{"compound": "scandium iridium oxide (Sc₃IrO)", "space_group": "Cmcm", "system": "iridium-193 Mössbauer spectra", "method": "r2SCAN meta-GGA", "δ(Ir) relative to metallic Ir [mm/s]": 2.14}
{"compound": "intermetallic Sc₂Ni₃Pt₃", "space_group": "Pmmm", "method": "r2SCAN meta-GGA", "Sc 3d PDOS at E_F (states/eV/Sc atom)": 0.17, "Ni 3d PDOS at E_F (states/eV/Ni atom)": 0.82, "Pt 5d PDOS at E_F (states/eV/Pt atom)": 0.27}
{"compound": "SrLaMnSbO₆", "space_group": "Pc", "method": "r2SCAN+U", "electron DOS mass m_de [m_e]": 0.53, "effective density of states in the conduction band at 300 K [cm⁻³]": 9.7e+18, "gap to the next-higher conduction band in the same spin channel [eV]": 0.95, "hole effective mass [m_e]": 4.6, "density-of-states mass m_d* for holes [m_e]": 5.2, "N_v at 300 K [cm⁻³]": 2.9e+20}
{"compound": "MgMnSbO₆", "space_group": "P3̄1c", "method": "r2SCAN+U", "shortest Mn–O distance [Å]": 1.89, "shortest Sb–O distance [Å]": 1.98, "shortest Mg–O distance [Å]": 2.12}
{"compound": "intermetallic In₄Ga₃Sn₂", "space_group": "C2/c", "method": "r2SCAN meta-GGA", "product of resistivity and electron mean free path along the least favourable axis [×10⁻¹⁶ Ω m²]": 16.9}
{"compound": "intermetallic CoGa", "space_group": "C2/m", "measured": "CoGa (Pm-3m): volume = 11.98 Å³/atom (diffraction)", "method": "r2SCAN meta-GGA", "cell volume per atom [Å³ per atom]": 12}
{"compound": "CuAg9", "space_group": "Pmmm", "method": "r2SCAN meta-GGA", "ΔE_f [eV per atom]": 0.0}
{"compound": "Sr₂Pt₄GeSb₃", "space_group": "P4̄m2", "method": "r2SCAN meta-GGA", "reflectance (λ = 450 nm) [%]": 40, "reflectance (λ = 550 nm) [%]": 50, "reflectance (λ = 633 nm) [%]": 53, "reflectance (λ = 650 nm) [%]": 53}
{"compound": "palladium copper arsenide (Pd₄Cu₃As₂)", "space_group": "P3̄m1", "method": "r2SCAN meta-GGA", "Pd 4d PDOS at E_F (states/eV/Pd atom)": 0.25, "Cu 3d PDOS at E_F (states/eV/Cu atom)": 0.11, "As 4s PDOS at E_F (states/eV/As atom)": 0.049, "As 4p PDOS at E_F (states/eV/As atom)": 0.41}
{"compound": "zirconium iron silicide (ZrFe₂Si₂)", "space_group": "I4/mmm", "method": "r2SCAN meta-GGA", "number of electrons in occupied 4d states per Zr atom": 3.3, "E_F-referenced center of mass of the occupied Zr 4d partial DOS [eV]": -2.73, "number of electrons in occupied 3d states per Fe atom": 6.8, "E_F-referenced center of mass of the occupied Fe 3d partial DOS [eV]": -3.04, "number of electrons in occupied 3p states per Si atom": 3.1, "E_F-referenced center of mass of the occupied Si 3p partial DOS [eV]": -4.17}
{"compound": "GdHS", "space_group": "P6̄m2", "method": "r2SCAN meta-GGA", "splitting between the top valence band and the next same-spin band [eV]": 1.14}
{"compound": "intermetallic La₄IrSn₂", "space_group": "C2/m", "method": "r2SCAN meta-GGA", "DOS(E_F) [per eV per atom]": 0.95}